DFT (r2SCAN) predicts that Sc3AlCrN5 [#160] has a highest magnetic moment on any atom of 2.31 Bohr magnetons, a μ_0M_s of 0.00 T and an energetic preference for ferromagnetism over the lowest-lying alternative ordering of -144 meV per magnetic atom.
DFT-PBEsol predicts that Lu4Co4Tl3Ga [#25] (remark: the magnetic order is undecided) has a highest magnetic moment on any atom of 1.25 Bohr magnetons, a μ_0M_s of 0.00 T, a magnitude of the spin polarization at the Fermi level of 0.00 % and an energetic preference for ferromagnetism over the lowest-lying alternative ordering of -1 meV per magnetic atom.
DFT (r2SCAN) predicts that Ti4MoNi3 [Im-3m] (remark: the magnetic order is undecided) has a highest magnetic moment on any atom of 0.26 Bohr magnetons, a μ_0M_s of 0.14 T, a magnitude of the spin polarization at the Fermi level of 23 % and an energetic preference for ferromagnetism over the lowest-lying alternative ordering of 2 meV per magnetic atom.
DFT (r2SCAN) gives LiBa6Ru2Nb8O30 [Amm2] a highest magnetic moment on any atom of 0.53 Bohr magnetons, a μ_0M_s of 0.00 T, a magnitude of the spin polarization at the Fermi level of 0.00 % and an energetic preference for ferromagnetism over the lowest-lying alternative ordering of -32 meV per magnetic atom.
DFT (r2SCAN) predicts that ZrNbFe3Ga [P-3m1] has a highest magnetic moment on any atom of 2.42 Bohr magnetons, a μ_0M_s of 0.00 T, a magnitude of the spin polarization at the Fermi level of 0.00 % and an energetic preference for ferromagnetism over the lowest-lying alternative ordering of -33 meV per magnetic atom.
r2SCAN+U predicts that Ni2CoMoO6 [#33] has a highest magnetic moment on any atom of 2.55 Bohr magnetons and an energetic preference for ferromagnetism over the lowest-lying alternative ordering of -15 meV per magnetic atom.
r2SCAN+U predicts that Mn(SO4)F [#2] has a highest magnetic moment on any atom of 3.42 Bohr magnetons, a μ_0M_s of 0.54 T and an energetic preference for ferromagnetism over the lowest-lying alternative ordering of 1.7 meV per magnetic atom.
DFT (r2SCAN) predicts that CoAlB [Pmmm] (remark: the magnetic order is undecided) has a highest magnetic moment on any atom of 0.91 Bohr magnetons, a μ_0M_s of 0.27 T, a magnitude of the spin polarization at the Fermi level of 5 % and an energetic preference for ferromagnetism over the lowest-lying alternative ordering of 3 meV per magnetic atom.
r2SCAN+rVV10 predicts that VPS3 [C2/m] has a highest magnetic moment on any atom of 2.23 Bohr magnetons, a μ_0M_s of 0.00 T and an energetic preference for ferromagnetism over the lowest-lying alternative ordering of -283 meV per magnetic atom.
r2SCAN+U predicts that MnTi2O6 [I41md] has a highest magnetic moment on any atom of 2.61 Bohr magnetons, a μ_0M_s of 0.00 T and an energetic preference for ferromagnetism over the lowest-lying alternative ordering of -3.5 meV per magnetic atom.
r2SCAN+rVV10 gives CoAl2Se4 [#121] a highest magnetic moment on any atom of 2.36 Bohr magnetons, a μ_0M_s of 0.00 T and an energetic preference for ferromagnetism over the lowest-lying alternative ordering of -13 meV per magnetic atom.
DFT (r2SCAN) gives LuFe12B6 [#166] a highest magnetic moment on any atom of 2.61 Bohr magnetons, a μ_0M_s of 1.53 T, a magnitude of the spin polarization at the Fermi level of 35 % and an energetic preference for ferromagnetism over the lowest-lying alternative ordering of 106 meV per magnetic atom.
DFT (r2SCAN) predicts that LaMn2Ni3 [#65] has a highest magnetic moment on any atom of 3.70 Bohr magnetons, a μ_0M_s of 0.00 T, a magnitude of the spin polarization at the Fermi level of 0.00 % and an energetic preference for ferromagnetism over the lowest-lying alternative ordering of -22 meV per magnetic atom. When LaMn2Ni3 (alloy, P6/mmm) is measured, the ordered moment is 2.45 μB (for Mn, 30 K, neutron powder diffraction).
DFT (r2SCAN) gives Nb3Cr2In [#2] a highest magnetic moment on any atom of 2.50 Bohr magnetons, a μ_0M_s of 0.00 T and a magnitude of the spin polarization at the Fermi level of 0.00 %.
DFT (r2SCAN) gives FeCoSi [#12] (remark: the magnetic order is undecided) a highest magnetic moment on any atom of 2.91 Bohr magnetons, a μ_0M_s of 0.00 T and a magnitude of the spin polarization at the Fermi level of 0.00 %.
r2SCAN+U gives AlMo5O9 [P-3] a highest magnetic moment on any atom of 1.71 Bohr magnetons and an energetic preference for ferromagnetism over the lowest-lying alternative ordering of -252 meV per magnetic atom.